DFT results

Calculations on Ti2CoCu in P4mm with PBE yield a mean density of states in a window of roughly ±0.2 eV centred on E$_F$ of 1.017 states/eV per atom, an average Fermi velocity of 2.106 10⁵ m/s, a spin polarisation in the vicinity of the Fermi level of -29.54 % and a largest local magnetic moment (spin contribution) of 0.874 μ_B. As measured, unstrained ZnS (15-layer polytype, R3m) has a volume of 19.85 Å³/atom (diffraction). With PBE, we obtain for 15R-ZnS in R3m (-1% biaxial strain in the (0001) plane) a volume per atom of 19.9 Å³/atom. Calculations on alpha-zirconium nitride bromide with HSE06@PBE yield a theoretical E$_g$ of 3.11 eV. Calculations on Pb$_3$SnNb$_2$O$_9$ in No. 123 with PBEsol yield a theoretical density of 8.895 g/cc, a mean distance to the closest neighbouring atom of 2.185 angstrom, a length of lattice vector a of 4.045 angstrom, a lattice parameter c of 12.21 angstrom and an average Nb-site bond length (6 nearest neighbors) of 2.023 angstrom. Calculations on HgGeBi$_2$ in No. 156 (in the unit cell of HgSiBi$_2$) with PBEsol yield a mean density of states in a window of roughly ±0.2 eV centred on E$_F$ of 0.494 states/eV per atom and an average Fermi velocity of 4.714 10⁵ m/s. With LDA, we obtain for famatinite Cu$_3$SbS$_4$ ((100) in-plane biaxial strain of +1.5%) a mean density of states in a window of roughly ±0.2 eV centred on E$_F$ of 0.278 states/eV per atom, an energy relative to the unstrained structure of 2.300 meV atom⁻¹ and a ⟨σ$_∥$⟩ (tension positive) of 1.298 GPa. As measured, SiO2 (P41212) has a C44 of 67.2 GPa (single crystal, Brillouin scattering), a Poisson's ratio of -0.16 (α-cristobalite, average over directions) and a Debye temperature of 475 K (α-cristobalite, calorimetric, low-temperature limit, approximate). As measured, SiO2 (P3121) has a transverse speed of sound of 4.09 km/s (295 K, Voigt-Reuss-Hill average of measured elastic constants). As measured, SiO2 (amorphous, fused quartz) has a longitudinal speed of sound of 5.96 km/s (isotropic glass). With rigid-ion Morse (force field), we obtain for alpha-cristobalite silicon(IV) oxide in No. 92 a single-crystal elastic constant C44 of 69.62 GPa, a Voigt-Reuss-Hill Poisson ratio ν$_{VRH}$ of -0.149, a longitudinal wave velocity of the polycrystalline aggregate of 5.248 km s⁻¹, an aggregate shear-wave velocity V$_S$ of 3.944 km s⁻¹ and a θ$_D$ from the mean sound velocity of 532.2 K. With PBEsol, we obtain for Li8S3O in Pm-3m (+0.75% biaxial strain in the (001) plane) a volume per atom of 13.4 Å³/atom. Calculations on ScTaO4 in P-4m2 (at 5 GPa) with LDA (remark: doubtful) yield a mean distance to the closest neighbouring atom of 1.990 angstrom, a shortest Ta nearest-neighbour distance of 1.958 angstrom and a longest Ta–X distance (X = first-shell neighbor) of 1.958 angstrom. Calculations on wurtzite gallium monophosphide ((0001) in-plane biaxial strain of +1%) with PBE yield a perpendicular strain ε$_⊥$ along the (0001) normal of -0.336 %. With LAK, we obtain for PtGe$_3$Se$_3$Te in No. 123 (remark: doubtful: it includes the strain energy of another functional's geometry) an E$_{form}$ of 0.07 eV atom⁻¹. Calculations on HfNb$_3$O$_8$ in No. 65 with LAK (remark: doubtful: it includes the strain energy of another functional's geometry) yield an E$_{form}$ of -3.06 eV atom⁻¹. With PET-MAD-S 1.6 (machine-learned potential), we obtain for zinc-blende tantalum(IV) carbide (strained +6.75% in shear between [001] and [110]) an energy relative to the unstrained structure of 17.45 meV atom⁻¹ and a stress in shear of 6.167 GPa. With PBEsol, we obtain for H2ZrWO6 in R-3 an electron effective mass of 0.59 m_0. Calculations on MgTl$_2$FeF$_7$ in No. 74 with PBE+U yield an E$_{form}$ of -2.77 eV atom⁻¹. With PBE, we obtain for Sr$_2$SnTiO$_6$ in No. 87 a theoretical density of 5.602 g/cc, a mean distance to the closest neighbouring atom of 2.117 angstrom, a length of lattice vector a of 5.655 angstrom, a lattice parameter c of 8.117 angstrom and an average Sn-site bond length (6 nearest neighbors) of 2.078 angstrom. With PBE, we obtain for Pb$_3$ZrTi$_2$O$_9$ in No. 99 ([110] axis strained uniaxially by +1%) a directionally averaged hole effective mass (harmonic mean) of 0.612 m_0, an energy relative to the unstrained structure of 0.653 meV atom⁻¹ and a uniaxial stress σ (positive in tension) of 1.286 GPa. Calculations on Ga$_4$Al$_2$P$_5$As in No. 8 (+2% equibiaxial strain in (001), other strain components zero) with HSE06@PBE yield a theoretical lowest direct band-gap energy E$_{dir}$ of 1.970 eV. Calculations on a sheet of BN with PBE (remark: without LO-TO splitting) yield a highest Γ-point phonon frequency of 1339 cm⁻¹. Experimentally, CuInS2 (I-42d) has a formation enthalpy of -221.7 kJ/mol. With PBEsol, we obtain for CuAu-ordered copper indium disulfide an E$_{form}$ of -0.51 eV atom⁻¹. With PBE, we obtain for SnGe$_2$N$_4$ in No. 74 a directionally averaged hole effective mass (harmonic mean) of 0.716 m_0. Measurements on NiO (R-3m) find a highest zone-centre phonon of 398.6 cm⁻¹ (295 K, infrared reflectivity). With PBEsol, we obtain for nickelous oxide in No. 131 (remark: without LO-TO splitting) a highest Γ-point phonon frequency of 671 cm⁻¹. With PBEsol, we obtain for AgAuS in No. 63 a bulk modulus K of 40 GPa. In experiments on unstrained CsI (Pm-3m), the volume is 47.62 Å³/atom (diffraction). Calculations on CsI in Fm-3m (+3% biaxial strain in the (001) plane) with PBE+D3(BJ) yield a volume per atom of 60.4 Å³/atom.